{"compound": "Fe2Co4NiPtB4", "space_group": "Amm2", "method": "AM05", "calculated Eg [eV]": 0.0}
{"compound": "PdSe2I6", "space_group": "P-1", "system": "external pressure of 4 GPa", "method": "rVV10", "calculated Eg [eV]": 0.3}
{"compound": "SnGe4", "space_group": "R3m", "method": "AM05", "electronic DOS in a window of about ±0.2 eV centered on the Fermi energy [states/eV per atom]": 0.040}
{"compound": "Li2SnO3 (lithium stannate)", "space_group": "Cmmm", "system": "-1.2% [100] uniaxial strain", "method": "HSE06", "calculated Eg [eV]": 4.2}
{"compound": "Rh2CuZn3", "space_group": "Cmmm", "system": "on the lattice of Rh2AgZn3", "method": "PBEsol", "electronic DOS in a window of about ±0.2 eV centered on the Fermi energy [states/eV per atom]": 0.196}
{"compound": "argutite (germanium dioxide)", "system": "+4.5% shear, axes [001] and [110]", "method": "PET-OMat-S+D3(BJ) (machine-learned potential)", "elastic strain energy [meV per atom]": 8.448, "shear stress component [GPa]": 6.216}
{"compound": "CuAgMnSbS4", "space_group": "I-4", "method": "rMS-RPBEl", "formation energy from the elements [eV/atom]": -0.2}
{"compound": "YCu2Al3", "space_group": "P6/mmm", "method": "r²SCAN", "electronic DOS in a window of about ±0.2 eV centered on the Fermi energy [states/eV per atom]": 0.232}
{"compound": "Pb3CdSTe3", "space_group": "R3m", "method": "PBEsol", "directionally averaged hole effective mass (harmonic mean) [m_0]": 0.242, "VRH shear modulus G [GPa]": 20.64, "modulus of elasticity (Hill average) [GPa]": 54.57, "elastic stiffness coefficient c11 [GPa]": 78.52, "elastic stiffness coefficient c12 [GPa]": 36.69}
{"compound": "Ti2VMo2", "space_group": "R-3m", "method": "PBEsol", "bulk modulus K [GPa]": 184}
{"compound": "MgSc3C", "space_group": "Pm-3m", "method": "PET-OMAD-S (machine-learned potential)", "V/N [Å³ per atom]": 19}
{"compound": "AgYS2", "space_group": "I41/amd", "method": "r2SCAN+D3(BJ)", "directionally averaged hole effective mass (harmonic mean) [m_0]": 0.466}
{"compound": "Ca2Cu2AsSb", "space_group": "Amm2", "method": "optB88-vdW", "V/N [Å³ per atom]": 22}
{"compound": "ZnCdAl2Br8", "space_group": "P1", "system": "constrained to the ZnCdAl2Cl8 lattice", "method": "LDA", "calculated Eg^dir [eV]": 3.146}
{"compound": "zinc-blende lead selenide", "method": "N12-SX", "V/N [Å³ per atom]": 40, "experimental value": "PbSe (Fm-3m): volume 28.45 Å³/atom (120 K, diffraction)"}
{"compound": "SrGeAs2O8", "space_group": "C2/m", "method": "DSH", "calculated Eg^dir [eV]": 7.228}
{"compound": "Al5P2As3", "space_group": "Cm", "method": "PET-OMAD-S (machine-learned potential)", "remark": "without LO-TO splitting", "maximum zone-center phonon frequency (no LO-TO splitting) [cm^-1]": 420}
{"compound": "TaRu5Si4", "space_group": "P4/mmm", "system": "external pressure of 8 GPa", "method": "WC", "electronic DOS in a window of about ±0.2 eV centered on the Fermi energy [states/eV per atom]": 0.354}
{"compound": "InGa6P7", "space_group": "R3m", "method": "HSE06", "a [Å]": 3.906, "c-axis length [Å]": 67.17, "density [g/cc]": 4.210, "average distance from each atom to its closest neighbor [Å]": 2.375, "minimum first-shell distance around In [Å]": 2.471, "maximum first-shell In–neighbour separation r_max [Å]": 2.545}
{"compound": "Fr2NaInF6", "space_group": "Fm-3m", "method": "RS-DDH+SOC", "calculated Eg^dir [eV]": 8.873}
{"compound": "Cd8S6SeTe", "space_group": "R3m", "system": "-1% [0001] uniaxial strain", "method": "Stillinger-Weber (force field)", "remark": "without LO-TO splitting", "maximum zone-center phonon frequency (no LO-TO splitting) [cm^-1]": 376}
{"compound": "PbBi2ZrO6", "space_group": "R3", "method": "MACE-MPA-0 (machine-learned potential)", "lowest q = 0 optical phonon frequency ν_opt (minus sign if imaginary) [cm^-1]": 63.01}
{"compound": "W2Si", "space_group": "P-3m1", "method": "PBEsol", "electronic DOS in a window of about ±0.2 eV centered on the Fermi energy [states/eV per atom]": 0.653, "avg. Fermi velocity vF [10⁵ m/s]": 6.247, "polarization-averaged intraband plasma energy [eV]": 7.423, "free-carrier plasma energy in the ab plane [eV]": 6.991, "Drude plasma frequency for light polarized along c [eV]": 8.220, "directionally averaged resistivity–mean free path product [10⁻¹⁶ Ω m²]": 6.384}
{"compound": "Hf5S3Se5Te2", "space_group": "P3m1", "system": "biaxially strained by +3% in the (0001) plane", "method": "LDA", "electronic DOS in a window of about ±0.4 eV centered on the Fermi energy [states/eV per atom]": 0.216}
{"compound": "GaAlS2Se", "space_group": "Cm", "system": "biaxially strained by +1% in the (100) plane", "method": "PET-OMAD-S (machine-learned potential)", "V/N [Å³ per atom]": 23}
{"compound": "Pb4MgTeSe4", "space_group": "I4/m", "method": "r²SCAN", "V/N [Å³ per atom]": 29}
{"compound": "Cd5HgSTe5", "space_group": "P3m1", "method": "DD-RSH-CAM", "calculated Eg [eV]": 1.0}
{"compound": "Ba2CuAuO4", "space_group": "P4/mmm", "system": "biaxially strained by -1% in the (100) plane", "method": "PBEsol", "magnetization M [μB per atom]": 0.1}
{"compound": "La3In2Ga", "space_group": "P-3m1", "method": "PBEsol", "remark": "without LO-TO splitting", "maximum zone-center phonon frequency (no LO-TO splitting) [cm^-1]": 145}
{"compound": "Mn3Pt", "space_group": "Pm-3m", "method": "HSE06", "magnetization M [μB per atom]": 3.3}
{"compound": "Ga5BP6", "space_group": "Pmm2", "system": "on the lattice of Ga5BAs6", "method": "HISS+SOC", "calculated Eg [eV]": 2.2}
{"compound": "CsYIn2I4Br2", "space_group": "P1", "system": "+1% uniaxial strain along [001]", "method": "PET-OMat-S (machine-learned potential)", "elastic strain energy [meV per atom]": 0.079, "stress along the uniaxial loading direction (positive for tension) [GPa]": 0.057}